DFT results

CaSnTeO6 (P-31c) | r2SCAN+U, scaled to measurement | Mn²⁺ emission energy (r2SCAN+U) 2.43 eV
cubic scandium(III) oxide (Ia-3, #206) | derived from HSE06, and from the study of self-trapping (r2SCAN, with the carrier's self-interaction removed), with any spin-orbit correction | calculated Eg (incl. any SOC shift) − STH level depth 4.15 eV
LuV30C30H (R-3) | r2SCAN meta-GGA | bulk modulus K 293 GPa
triclinic SrSn3O7 (P-1, #2) | HSE06 hybrid DFT | calculated E_gap 2.55 eV
B2 IrGa(110) surface | r2SCAN meta-GGA | E_vac − EF 5.05 eV
BaLa9Al2N8 (P4mm) | r2SCAN meta-GGA (remark: the magnetic order is undecided) | maximum magnetic moment on an individual atom 0.12 μB | saturation magnetization 0.02 T | magnitude of the spin polarization at the Fermi level 4 %
orthorhombic KCuHfS3 (Cmcm, #63) | HSE06 hybrid DFT | calculated Eg (direct) 1.68 eV [experiment: band gap 1.7 eV (powder, diffuse reflectance)]
monoclinic scandium sesquitelluride (C2/m, #12) | r2SCAN meta-GGA | heat of formation -1.44 eV per atom
MgBeSe2 (Pna21), (120) surface | r2SCAN+rVV10 | γ_surf 0.58 J m-2
monoclinic ScHf8TiN12(10-1) surface (P2/m, #10) | r2SCAN meta-GGA | γ_surf 1.78 J m-2
tetragonal MgHgIn4Se8 (P-4, #81) | r2SCAN+rVV10 | shear modulus 16 GPa | modulus of elasticity 42 GPa
MgCu2-type SrAl2 (Fd-3m), elements: metals | r2SCAN meta-GGA | formation energy E_f of the most favorable swap defect between two different elements 2.88 eV